Calculated properties

BiTiSrNaO6 in F-43m
functional: MACE-MPA-0 (machine-learned potential)
volume per atom: 13 Å³ per atom

Co3CrSc2 in R-3m
functional: AM05
volume per atom: 13 Å³ per atom

InAs in P-6m2
functional: r²SCAN
volume per atom: 23 Å³ per atom
experiment: InAs (F-43m): volume 27.79 Å³/atom (diffraction)

C31H27NO in P1, -1.2% biaxial strain parallel to (100)
functional: CHGNet 0.3.0+D3(BJ) (machine-learned potential)
volume per atom: 9 Å³ per atom
experiment: unstrained C31H27NO (P1): volume 9.54 Å³/atom (293 K, diffraction)